First-principles data

GGA-PBE run on orthorhombic BeF2 in Amm2, No. 38 finished: cell volume per atom = 20 Å^3/atom; vs measured: BeF2 (P6222): volume 12.43 Å³/atom (diffraction)